DFT results

gamma AlTi
functional: rev-vdW-DF2
N(E) within ~0.2 eV of EF: 0.917 states/eV per atom
average Fermi velocity: 3.633 10⁵ m/s

Mg2Pd3Sn2 [#160]
functional: r2SCAN
room-temperature resistivity: 13 micro-ohm cm

ZrTiFeAl3 [R3m]
functional: PBEsol
incompressibility: 127 GPa

AgAlSe2 [#84]
functional: TPSS
ΔEf: -0.6 eV/atom

BiSbZr2 [#160], -2.25% uniaxial strain along [0001]
functional: PBEsol
N(E) within ~0.2 eV of EF: 0.286 states/eV per atom
average Fermi velocity: 3.016 10⁵ m/s
energy difference ΔE with respect to the unstrained lattice: 2.491 meV/atom
uniaxial stress (tension positive): -1.413 GPa

AsSeCl [C2/m]
functional: rVV10
me*: 0.30 m_e

C3Hf2NV2 [#47]
functional: PBEsol
N(E) within ~0.2 eV of EF: 0.397 states/eV per atom
Hill-averaged shear modulus GH: 189.5 GPa
E_VRH: 458.5 GPa
νH: 0.210
longitudinal acoustic velocity (polycrystalline average): 7.182 km/s
vt (polycrystal): 4.352 km/s

Al3GaN4 [#156], +1.2% uniaxial strain along [0001]
functional: PBEsol
average volume per atom: 11 Å³ per atom

MoSTe [C2/m], on the lattice of HfSTe
functional: r2SCAN+rVV10
theoretical E_gap: 0.0 eV

Cd3Te4Zn [#160]
functional: HSE06
theoretical E_gap: 1.5 eV

AlIrRuTa [#47]
functional: r2SCAN
average volume per atom: 15 Å³ per atom

n = 3 Ruddlesden–Popper O10Sr4Ti3, -1.6% biaxial strain in the (110) plane
functional: HSE06
theoretical E_gap: 3.3 eV
expt.: O10Sr4Ti3 (I4/mmm): band gap 3.39 eV (film, 49.3 nm, in the basal plane, ellipsometry and reflectivity)